Simulation summary

| compound | space group | theory | remark | formation energy [eV/atom] | observed |
|---|---|---|---|---|---|
| Mo2NbTa2W | Cmm2, no. 35 | r2SCAN+D3(BJ) | doubtful: it includes the strain energy of another functional's geometry | -0.1 | - |
| low cristobalite (silicon dioxide) | - | PBE+D3 | doubtful: it includes the strain energy of another functional's geometry | -2.9 | formation enthalpy -909 kJ/mol, or -3.14 eV/atom (α-cristobalite, 298 K) |
| As3Ga6NP2 | Cm, no. 8 | LDA | - | -0.3 | - |
| In2N5Sc3 | C2/m, no. 12 | PET-MAD-S 1.6 (machine-learned potential) | - | -1.3 | - |
| RhGe (rhodium germanide) | Pnma, no. 62 | PET-MAD-S 1.6 (machine-learned potential) | - | -0.6 | formation enthalpy -110 kJ/mol (by direct synthesis calorimetry) |
| K2AgBi | Cmcm | LDA | - | -0.3 | - |
| MgO10Sn4Zn | Amm2, no. 38 | r²SCAN | - | -1.9 | - |
| KRbSn2O3 | R-3m | PBEsol | - | -1.5 | - |
| HfZrO4 | P21 | PBEsol | doubtful: it includes the strain energy of another functional's geometry | -3.6 | - |
| Al4AsPSb2 | Cm, no. 8 | PBE | - | -0.3 | - |
| GaInSSe | R3m, no. 160 | SevenNet-0+D3(BJ) (machine-learned potential) | - | -0.6 | - |
| Mo5Se7Te3 | Cm, no. 8 | PBE+D3(BJ) | - | -0.5 | - |
| Li3Na5O4 | P-43m, no. 215 | PBEsol | - | -1.4 | - |
| MoNbS4 | C2/m, no. 12 | r2SCAN+rVV10 | - | -1.2 | - |
| Cu2ClI | Pmc21 | PET-OMAD-S (machine-learned potential) | - | -0.3 | - |
| berndtite (tin(IV) sulfide) | P-3m1, no. 164 | optB88-vdW | doubtful: it includes the strain energy of another functional's geometry | -0.5 | formation enthalpy -153.6 kJ/mol (298 K) |